| compound | space group | functional | result | expt. |
|---|---|---|---|---|
| TcSc₂Li | Fm3̄m, no. 225 | linear response in PBEsol | electron-phonon coupling λ 0.31 | - |
| Zn₂Ir₅GeB₂ | P4/mbm, no. 127 | DFT (PBEsol) | mean linear thermal expansion at 300 K in the full quasi-harmonic approximation by PBEsol 9.8 10⁻⁶/K; share of the other modes' expansion at 300 K that stiffening modes cancel, by PBEsol 0.0 % | - |
| K₃BP₂ | C2/c, no. 15 | r2SCAN+rVV10 | energy above competing phases -90 meV/atom | - |
| potassium tetrahydroborate | R3m, no. 160 | DFT (r2SCAN) | volume 13.9 Å³/atom | KBH4 (P42/nmc): volume 12.01 Å³/atom (diffraction) |
| thallium(I) dihydrogen phosphate | Pca2₁, no. 29 | r2SCAN+rVV10 | magnetic moment 0.00 μB/atom | - |
| Tl2AgCuI4 | I-42m | DFT (r2SCAN) | electronic permittivity 6.43 | - |
| tetragonal silicon disulfide | I4̄2d, no. 122 | DFT (r2SCAN) | hole mass in the heaviest direction 1.43 mₑ; holes' distance to the next band at their edge 0.58 eV; least vertical distance from the electrons' band to the next, near its edge 1.15 eV; holes' least distance to the next band, among the states near their edge 0.19 eV | - |
| thallium(I) orthovanadate | Imm2, no. 44 | r2SCAN, averaged at 300 K | mean hole mass 1.00 mₑ | - |
| Ca₂BaGeF₂ | P3̄m1, no. 164 | DFT (r2SCAN) | energy above competing phases 86 meV/atom | - |
| MgRu2P2 | I4/mmm | DFT (PBEsol) | phonon-limited resistivity at 300 K along the best direction 22.17 μΩ cm; ratio of the highest to the lowest resistivity by direction 1.23; phonon-limited resistivity at 77 K by Ziman's formula 3.11 μΩ cm; rise of the phonon-limited resistivity with temperature at 300 K 0.39 % per K; Drude lifetime of the electrons at 300 K 11.7 fs; plasma energy in PBEsol 4.06 eV | - |
| CaRuB4 | Cmmm | phonons alone in PBEsol, at 300 K | mean free path of electrons at 300 K 8.6 nm | - |
| RhBa₂Ge | Amm2, no. 38 | DFT (PBEsol) | logarithmic mean energy of the phonons that couple 6.8 meV; London penetration depth without defects 87 nm; coherence length without defects 128 nm; spread of the superconducting gap over the Fermi surface 48 %; product of λ and the phonons' mean square energy 68 meV² | - |
| VNbZr₂Sb₂ | P4̄m2, no. 115 | DFT (r2SCAN) | magnetic moment 0.00 μB/atom | - |
| AlScBr₆ | R3, no. 146 | r2SCAN+rVV10 | highest vibration at Γ, without the longitudinal shift 333 cm⁻¹; strongest Raman line between 120 and 400 cm⁻¹ 174 cm⁻¹; scattering efficiency of the strongest Raman line between 120 and 400 cm⁻¹ 286.4 10⁻⁹ per cm and steradian; scattering efficiency of all the Raman lines between 120 and 400 cm⁻¹, longitudinal ones aside 483.8 10⁻⁹ per cm and steradian; share of the strongest Raman line between 120 and 400 cm⁻¹ in the spectrum's area 45 % | - |
| SnInBa | P3m1, no. 156 | DFT (r2SCAN) | density 5.77 g/cm³; energy above competing phases 29 meV/atom; cohesive energy 3.24 eV/atom; states at Fermi level 0.42 per eV per atom | - |
| La2ON | R-3m | DFT (r2SCAN) | resistivity at 300 K of a square wire 8 nm wide in r2SCAN 36.4 μΩ cm | - |